formula  space group  case  measured  method  remark  result
AlN  F-43m  -  AlN (F-43m): highest zone-centre phonon 646 cm⁻¹ (film, infrared spectroscopic ellipsometry)  LAK  without LO-TO splitting  highest zone-center phonon 667 cm⁻¹
Pt2B  P6_3/mmc  -  -  HSEsol  -  volume 12.4 Å³ per atom
hcp Cd  P63/mmc  -  C33 50.85 GPa (single crystal, 300 K), C44 19.6 GPa, C66 37.5 GPa (hexagonal, single crystal, 298 K)  vdW-DF3-opt2  -  elastic constant C33 48.2 GPa; elastic constant C44 13.6 GPa; elastic constant C66 28.8 GPa
sigma-phase Ta2Al  -  -  formation enthalpy -34.2 kJ/mol, or -0.118 eV/atom (298 K, Knudsen effusion mass spectrometry)  B3LYP  -  formation energy -0.32 eV per atom
zircon-type ScPO4  I41/amd  -  -  revTPSS  -  formation energy -2.95 eV per atom
Li3BO3  P2_1/c  -  volume 8.74 Å³/atom (diffraction)  HSE06  -  volume 8.6 Å³ per atom
CsCdAuS2  Cmme  -  -  LAK  -  formation energy -0.97 eV per atom
TbFeO3  Pnma  -  -  PBEsol  of the electrons alone, at long wavelengths  refractive index 3.85; birefringence 0.396
spinel-type K2Cd(CN)4  -  -  volume 24.06 Å³/atom (diffraction)  SCAN  -  volume 23.9 Å³ per atom
C15 GdFe2  -  -  a = 7.389 Å (MgCu2 type, X-ray diffraction)  HSE06  -  lattice constant a 7.541 Å
orthorhombic Co2Si  -  -  volume 10.89 Å³/atom (diffraction)  r2SCAN  -  volume 10.5 Å³ per atom
Fe2B2O5  P-1  -  -  vdW-DF2  -  spin moment of Fe 3.30 μB
MnNi  P4/mmm  -  MnNi (ordered, alternate (001) Ni and Mn layers): ordered moment 4 μB (for Mn, neutron diffraction)  r²SCAN+D4  -  spin moment of Mn 3.77 μB; spin moment of Ni 1.01 μB
LuNi2B2C  I4/mmm  -  a = 3.464, c = 10.631 Å (diffraction)  r²SCAN+D3  -  lattice constant a 3.425 Å; lattice constant c 10.508 Å
Gd2CuO4  I4/mmm  -  a = 3.89, c = 11.8 Å (diffraction)  r²SCAN+D4  -  lattice constant a 3.872 Å; lattice constant c 11.818 Å
CdIn2S4  Fd-3m  -  -  SCAN  -  formation energy -0.78 eV per atom
B2 TiNi  -  -  -  PBE+D3  -  magnetic moment 0.00 μB per atom
Ce2O3  P-3m1  -  band gap 2.4 eV (optical measurement)  HSE06+D3  -  computed least direct gap 2.79 eV
ZrS3  P21/m  -  -  r²SCAN+D4  -  highest phonon at Γ with LO-TO splitting 541 cm⁻¹
GdPdBi  F-43m  -  Young's modulus 102 GPa (half-Heusler, polycrystal, spark plasma sintered, PEM)  vdW-DF3-opt2  -  isotropic shear modulus 36.8 GPa; isotropic Young's modulus 96.0 GPa; isotropic Poisson's ratio 0.303; elastic constant C11 131 GPa; elastic constant C12 56.3 GPa; elastic constant C13 56.3 GPa
Bi2Mo3O12  P2_1/c  -  static permittivity 19 (ceramic, at microwave frequency)  revPBE+D3  D3 may have made this false; it relaxed far from the starting structure  static dielectric constant 28.3
olivine-type LiMgPO4  -  -  volume 10.05 Å³/atom (diffraction)  r²SCAN+D3  -  volume 9.8 Å³ per atom
zinc-blende GaSb  -  on the r2SCAN+rVV10 structure  bulk modulus 56.35 GPa (zincblende, single crystal, 300 K)  AFQMC, under hydrostatic pressure  in a supercell of 8 atoms, carried to the infinite crystal by the RPA  bulk modulus 70 GPa
siderite (FeCO3)  R-3c  -  volume 9.76 Å³/atom (diffraction)  PBE  -  volume 9.9 Å³ per atom
rutile MgF2  P42/mnm  -  static permittivity 5.1  r2SCAN  -  static dielectric constant 5.1
CsVO3  Pbcm  -  -  HSEsol  -  computed least direct gap 4.88 eV
Ni3Si  Pm-3m  -  -  rVV10  -  volume 10.9 Å³ per atom
2H-SnS2  P-3m1  -  formation enthalpy -153.6 kJ/mol (298 K)  HSE06+D3  -  formation energy -0.52 eV per atom
Sm4GaSbS9  Aea2  -  -  revPBE  -  formation energy -1.49 eV per atom
FeGa3  P4_2/mnm  -  formation enthalpy -99.2 kJ/mol, or -0.257 eV/atom (powder, 298 K, direct synthesis calorimetry)  B3LYP  -  formation energy 0.02 eV per atom
312 MAX phase Ti3GeC2  -  -  a = 3.07, c = 17.76 Å  HSE06  -  lattice constant a 3.071 Å; lattice constant c 17.779 Å
thiospinel CuV2S4  -  -  -  r²SCAN+rVV10  -  volume 16.9 Å³ per atom